First-principles data

## Tb2RhAl3 (P6_3/mmc, hexagonal)
r²SCAN results
G: 63 GPa
Young's modulus E: 156 GPa

## Rb2Au3In (Pmma, orthorhombic)
r²SCAN results
Fermi velocity (RMS average): 6.38 10⁵ m/s
unscreened plasma frequency along a: 2.05 eV
plasma frequency along the b axis: 1.99 eV
ħω_p,c: 1.99 eV

## germanium (Ge) (Fm-3m, cubic), NSP calculation
r²SCAN results
calculated density: 6.34 g/cm3
cohesive energy E_c: 3.30 eV/atom
N(E_F): 0.43 per eV per atom
expt.: Ge (Fd-3m): cohesive energy = 372 kJ/mol (0 K); Ge (diamond, Fd-3m): density = 5.35 g/cm³ (293 K)

## Hg2CdTeSe2 (Cmc21)
HSE results
computed minimum direct energy gap: 0.46 eV

## ScTeSe (Cmcm, orthorhombic)
r²SCAN+rVV10 results
calculated density: 5.26 g/cm3
E_hull (compound itself excluded from the hull): 68 meV atom⁻¹
cohesive energy E_c: 4.57 eV/atom
N(E_F): 0.198 per eV per atom

## RbAuS2 (P4/mbm)
r²SCAN+rVV10 results
calculated density: 5.55 g/cm3
E_hull (compound itself excluded from the hull): -25 meV atom⁻¹
cohesive energy E_c: 3.37 eV/atom

## Ba5Ir6O18 (Im-3, cubic)
r²SCAN results
average C_abs/V of a small sphere in water (λ = 400–700 nm): 12.0 μm² per μm³

## Pd8In2As (P4/mmm)
r²SCAN results
calculated density: 10.83 g/cm3
E_hull (compound itself excluded from the hull): 5 meV atom⁻¹
cohesive energy E_c: 4.19 eV/atom
N(E_F): 0.25 per eV per atom

## wakefieldite (yttrium orthovanadate)
HSE results
computed minimum direct energy gap: 4.49 eV
expt.: band gap = 3.8 eV

## GeSi2S6 (C2/c, monoclinic)
r²SCAN+rVV10 results
lattice thermal conductivity along the a axis at 300 K from the Boltzmann transport equation with r2SCAN: 4.16 W m-1 K-1
lattice thermal cond. κ_latt ∥ b (T = 300 K, r2SCAN, Boltzmann eq.): 3.42 W m-1 K-1
κ_L along c at 300 K (r2SCAN-BTE): 3.21 W m-1 K-1
phonon mean-free-path at a normalised accumulated thermal conductivity of 0.5 at 300 K (Peierls–Boltzmann equation, r²SCAN): 36.4 nm
r2SCAN-BTE orientationally averaged lattice thermal conductivity at 300 K in the isotopically pure limit: 3.63 W m-1 K-1
4-phonon to total scattering rate ratio for heat-carrying modes (phonon BTE, r2SCAN, 300 K): 13.7 %

## Ag5B3 (I4/mcm, tetragonal), (310)-oriented surface
r²SCAN results
γ_surf: 0.45 J m⁻²

## Ga3AlN4 (Pm, monoclinic)
HSE results
computed minimum direct energy gap: 3.73 eV
calculated density: 5.45 g/cm3
E_hull (compound itself excluded from the hull): 4 meV atom⁻¹
expt.: Ga3AlN4 (alloy, P63mc): band gap = 3.95 eV (film, 106 nm, 300 K, spectroscopic ellipsometry)

## α-PbO2-type germanium oxide (Pbcn, orthorhombic)
r²SCANh results
net magnetization: 0.00 μ_B/atom

## Ca3In2O6 (Pbam, orthorhombic)
r²SCAN with independent particles and HSE06's gap results
Abbe number (ν_d): 28.0
difference in optical absorption threshold between polarizations: 0.18 eV
ε_∞ (IPA): 3.72

## lanthanum nickel carbide (LaNiC2) (Amm2, orthorhombic), (100)-oriented surface, NSP calculation
r²SCAN results
γ_surf: 1.55 J m⁻²

## LiSrSb (Pnma, orthorhombic)
r²SCAN+rVV10 results
calculated density: 4.41 g/cm3
E_hull (compound itself excluded from the hull): -86 meV atom⁻¹
cohesive energy E_c: 3.26 eV/atom

## DyPdZn (P-62m, hexagonal)
r²SCAN results
plasma energy ħω_p (r2SCAN): 3.87 eV
300 K resistivity of 8-nm-wide square nanowires calculated with the r²SCAN functional: 43.1 μΩ-cm
phonon-limited resistivity at 77 K from the Ziman formula (r2SCAN): 11.36 μΩ-cm
τ_Drude (300 K, r2SCAN): 6.1 fs
r2SCAN relative temperature coefficient of the electron-phonon resistivity, d(ln ρ)/dT, at 300 K: 0.344 % per K
resistivity anisotropy ρ_max/ρ_min (r2SCAN): 1.86

## InSb2Te (P4/mmm), (210) surface
r²SCAN+rVV10 results
γ_surf: 0.46 J m⁻²

## natroxalate (disodium oxalate)
r²SCAN+rVV10 results
net magnetization: 0.00 μ_B/atom

## olivine-type Mg2SiSe4
r²SCAN results
formation energy: -1.08 eV/atom

## Mg5Zn6 (Cmmm), (131) surface
r²SCAN results
vacuum work function: 3.81 eV

## monticellite (calcium magnesium orthosilicate) (Pnma, orthorhombic), (121)-oriented surface
r²SCAN results
γ_surf: 1.37 J m⁻²

## FeZn2 (Cmcm, orthorhombic)
PBEsol, harmonic results
minimum PBEsol ω_opt at Γ (< 0 if imaginary): 86 1/cm
highest zone-centre vibrational frequency in PBEsol neglecting LO–TO splitting: 273 1/cm
PBEsol frequency of the softest cell-doubling mode (negative values denote imaginary modes): 29 1/cm
PBEsol frequency of the most unstable phonon mode (negative, or 0 if no mode is unstable): 0 1/cm
ω_max (PBEsol phonons): 277 1/cm
⟨ω_ph⟩ from PBEsol: 170 1/cm

## alpha-BaCu2Se2, (201)-oriented surface
r²SCAN results
γ_surf: 0.54 J m⁻²